DFT results

BeNi (#221) was studied in PBEsol (remark: without LO-TO splitting), where its highest phonon wavenumber at q = 0 (without LO–TO splitting) equals 501 cm⁻¹.

AlB2-type TiB2 (P6/mmm) was studied in PET-OMAD-S (machine-learned potential), where its elastic stiffness c44 equals 238.2 GPa, its ω$_{max}$(Γ) of the simulation cell equals 898.8 cm⁻¹, its VRH Poisson's ratio equals 0.119, its longitudinal sound velocity v$_{l}$ (polycrystalline) equals 11.18 km s⁻¹, its aggregate shear-wave velocity V$_{S}$ equals 7.352 km s⁻¹ and its elastic Debye temperature θ$_{D}$ equals 1180 K. Experimentally, TiB2 (P6/mmm) has a C44 of 250 GPa (hexagonal, single crystal, 298 K), a Poisson's ratio of 0.11 (AlB2 type), a longitudinal speed of sound of 10930 m/s (ceramic, about 1% porous, ultrasonic), a transverse speed of sound of 7300 m/s, or 7.3 km/s (ceramic, about 1% porous, ultrasonic) and a Debye temperature of 820 K (calorimetric, low-temperature heat capacity).

Within PBEsol on HSE06 bands+SOC, TiSiC$_{2}$ (#115) (+1% biaxial strain in the (110) plane) (remark: doubtful) is found to have a one-third of the trace of the electron mobility tensor at room temperature of 763.7 cm2/V·s, a mean electron mobility in the plane of strain at room temperature of 894.4 cm2/V·s, a 300 K electron mobility, perpendicular to the plane of strain of 502.4 cm2/V·s, a directionally averaged hole mobility at room temperature of 151.1 cm2/V·s, a 300 K average hole mobility in the plane of the applied strain of 194.4 cm2/V·s and a hole drift mobility perpendicular to the plane of strain (T = 300 K) of 64.65 cm2/V·s.

Within PBEsol, VNbCN (#156) is found to have a N(E) within ~0.2 eV of E$_{F}$ of 0.509 states/eV per atom, a mean magnitude of the group velocity on the Fermi surface of 3.685 10⁵ m/s, a modulus of rigidity (Hill average) of 158.3 GPa, an E$_{Hill}$ of 408.0 GPa, an elastic stiffness c11 of 580.3 GPa and an elastic stiffness c12 of 193.1 GPa.

Within GW (G0W0 from LDA), antifluorite Li$_{2}$Se is found to have a theoretical band-gap energy of 4.26 eV.

Within MACE-MPA-0 (machine-learned potential), ordered NiGe$_{0.5}$Si$_{0.5}$ (#25) (remark: doubtful) is found to have an elastic stiffness c44 of 74.99 GPa, a VRH Poisson's ratio of 0.344, a longitudinal sound velocity v$_{l}$ (polycrystalline) of 5.603 km s⁻¹, an aggregate shear-wave velocity V$_{S}$ of 2.734 km s⁻¹ and an elastic Debye temperature θ$_{D}$ of 395.4 K.

KN3 (R-3m) was studied in SevenNet-l3i5+D3(BJ) (machine-learned potential), where its formation enthalpy equals -0.29 eV per atom. As measured, KN3 (I4/mcm) has a formation enthalpy of -0.33 kcal/mol.

Within rev-vdW-DF2, BAs (#187) is found to have a modulus of rigidity (Hill average) of 38.49 GPa, an E$_{Hill}$ of 94.88 GPa, an elastic stiffness c11 of 334.6 GPa, an elastic stiffness c12 of 94.34 GPa and an elastic stiffness c13 of -0.39 GPa. As measured, BAs (cubic, F-43m) has a Young's modulus of 388 GPa (single crystal). As measured, BAs (zincblende, F-43m) has a shear modulus of 128 GPa (single crystal, averaged).

GaSb (at 3 GPa) was studied in WC, where its electron effective mass equals 0.02 m₀. In experiments on GaSb (zincblende, F-43m) at ambient pressure, the electron mass is 0.042 m_e (300 K).

Within r²SCAN, NiI (Fm-3m) is found to have a cell volume per atom of 20.1 A^3/atom.

ordered SrTe$_{0.75}$S$_{0.25}$ (#221) was studied in PET-OMAD-S (machine-learned potential), where its aggregate shear-wave velocity V$_{S}$ equals 2.244 km s⁻¹ and its elastic Debye temperature θ$_{D}$ equals 229.7 K.

cubic CaF$_{2}$ (at 10 GPa) was studied in PBEsol, where its electron effective mass equals 0.56 m₀.

Within PBEsol, Ir is found to have a N(E) within ~0.4 eV of E$_{F}$ of 0.942 states/eV per atom, a modulus of rigidity (Hill average) of 243.1 GPa, an E$_{Hill}$ of 604.2 GPa, an elastic stiffness c11 of 649.1 GPa, an elastic stiffness c44 of 283.3 GPa and an ω$_{max}$(Γ) of the simulation cell of 192.5 cm⁻¹. In experiments on it, the shear modulus is 214 GPa, the Young's modulus is 517 GPa, the C11 is 580 GPa (single crystal, 300 K) and the C44 is 268.82 GPa (single crystal, 298 K).

Within r²SCAN, HfZrCN (#156) is found to have an in-plane ρλ product of 22.55 10⁻¹⁶ Ω m² and a ρλ along the c-axis of 8.339 10⁻¹⁶ Ω m².

Within PBEsol, WMoN (#119) (on the lattice of TiMoN) is found to have a ρλ along the c-axis of 10.45 10⁻¹⁶ Ω m².

AlN was studied in LDA (remark: without LO-TO splitting), where its highest phonon wavenumber at q = 0 (without LO–TO splitting) equals 732 cm⁻¹. In the lab, AlN (F-43m) shows a highest zone-centre phonon of 646 cm⁻¹ (film, infrared spectroscopic ellipsometry).

Within PBE, Sb$_{3}$AlP$_{4}$ (#115) is found to have a N(E) within ~0.2 eV of E$_{F}$ of 0.338 states/eV per atom.

Within optB86b-vdW, ordered W$_{0.6}$Mo$_{0.4}$ (#166) is found to have a theoretical band-gap energy of 0.00 eV.

Within EAM (force field), CsCl-type TaW is found to have a cell volume per atom of 16.8 A^3/atom.

Within PBEsol, KSe$_{3}$Br (#160) is found to have a theoretical band-gap energy of 0.80 eV.

MgZn$_{2}$O$_{3}$ (#119) (+4.5% uniaxial strain along [001], other dimensions held) was studied in PBEsol, where its mean NN distance equals 1.999 angstrom, its shortest O nearest-neighbour distance equals 1.997 angstrom and its d$_{max}$ from O to its first coordination shell equals 2.006 angstrom.

Within PBEsol, cubic LiI (at 0.5 GPa) is found to have a cell volume per atom of 25.2 A^3/atom. Experimentally, LiI (Fm-3m) at ambient pressure has a volume of 27.00 Å³/atom (diffraction).

Within PBEsol, D022 TaGa$_{3}$ (+2.4% biaxial strain in the (001) plane, other dimensions held) is found to have a room-temperature resistivity of 39.9 μΩ·cm.

Within PBEsol, NaMgAs (#129) is found to have a formation enthalpy of -0.62 eV per atom.